DFT results

According to PBEsol, YAlO3 (Imma) has a hole effective mass (harmonic mean over directions) of 0.953 m_e.

At the r2SCAN level, CdBiS2Br (C2/m) shows a shortest interatomic distance d_min of 2.602 angstrom.

At the PBE level, a neutral vacancy on the O sublattice (site 4 of 6) in lanthanum lutetium scandium oxide La2LuScO6 (#6) (30-atom supercell, elemental reference states) (remark: doubtful: it includes the strain energy of another functional's geometry) shows an energy of formation of 6.34 eV.

At the PBEsol level, BaGaAu4 (P6/mmm) shows a formation enthalpy of -0.34 eV atom⁻¹.

According to PET-OMAD-S (machine-learned potential), As substituting for Si (site 3 of 6) in TaMoPt4Si6 (Pm) (1 in 12) has a ΔE_sub of 1.04 eV.

According to PET-OMat-S (machine-learned potential), the Cu-Al compound CuAl3 (#12) has a V/N of 15.0 Å³/atom.

According to PBE, Mg8O7N (#123) (pair in the far arrangement) has a computed largest eigenvalue gap in the neighborhood of the Fermi level of 3.815 eV and a computed occupied-unoccupied gap of 0.000 eV.

At the LDA level, the (11-20) facet of indium gallium aluminum phosphide In2Ga2AlP5 (#160) (film 7.9 angstroms in thickness) (remark: doubtful: it includes the strain energy of another functional's geometry) shows a surface energy per unit area of 0.84 J/m².

According to PBE, the (11-20) facet of WC-type vanadium nitride (#187) (film 8.1 angstroms in thickness) (remark: doubtful: it includes the strain energy of another functional's geometry) has a surface energy per unit area of 3.30 J/m².

According to PBE, a neutral vacancy on the Hg sublattice in Fe-Pt-Hg compound FePt2Hg (#123) (32-atom supercell, elemental reference states) has an energy of formation of -0.17 eV.

According to MACE-MPA-0 (machine-learned potential), the Ti-Al compound Ti5Al (#189) has a V/N of 16.8 Å³/atom.

According to PBE, the (001) facet of ordered Zr0.5Ti0.5N (#59) (film 12.4 angstroms in thickness) (remark: doubtful: it includes the strain energy of another functional's geometry) has a surface energy per unit area of 2.75 J/m².

According to HSE06@PBE, the (010) facet of high-temperature lanthanum borate (film 7.7 angstroms in thickness) has a computed energy gap of 6.10 eV.

At the r2SCAN level, tetragonal strontium titanate shows a V/N of 12.0 Å³/atom. When it is measured, the volume is 11.84 Å³/atom (diffraction).

According to r2SCAN, a neutral vacancy on the Cu sublattice (site 2 of 3) in Pt-Cu-Al compound PtCu3Al6 (#156) (30-atom supercell, elemental reference states) has an energy of formation of 0.51 eV.

At the WC level, Cl incorporated on the O sublattice in nitratine (sodium nitrate) (16.7% Cl-doped) (remark: doubtful) shows a total magnetization of the cell of 0.142 μB and a largest local spin magnetic moment μ_spin of 0.023 μB.

According to PBEsol, the (100) surface of BaIn4 (I4/mmm) (9.9 Å film) has a DOS within ~0.2 eV of E_F of 0.499 states/eV per atom.

According to PBE, Nb substituting for Hf (next to 4 C and 2 N) in Hf3TiCN3 (P4mm) (16.7% Nb) has a DOS within ~0.4 eV of E_F of 0.343 states/eV per atom.

According to HSEsol, the (11-20) surface of B2NP (R3m) (10.2 Å film) (remark: doubtful: the step to a band edge, which was taken from another method's bands, may not hold here) has a conduction band minimum below the vacuum level of 4.49 eV.

At the PBEsol level, the (0001) facet of hexagonal diamond (carbon) (H-passivated thin film, t = 10.4 Å) shows a nucleus-to-nucleus film thickness excluding hydrogen atoms of 8.809 angstrom and a closest contact distance among atoms other than hydrogen of 1.526 angstrom.

According to PBE, CaBe2Ge2-type Ni2LaAs2 has a V/N of 17.3 Å³/atom.

According to PBE, Pb incorporated on the Al sublattice in ordered Ga1.5Al0.5O3 (#146) (1 of 4 replaced) has a total magnetization of the cell of 0.924 μB and a largest local spin magnetic moment μ_spin of 0.231 μB.

At the PBE+D3 level, LiAlO2 (P41212) shows a computed energy gap of 4.76 eV.

At the EAM (force field) level, a neutral Mg interstitial in hcp Mg (P63/mmc) (36-atom cell, from the pure elements) shows an energy of formation of 2.33 eV.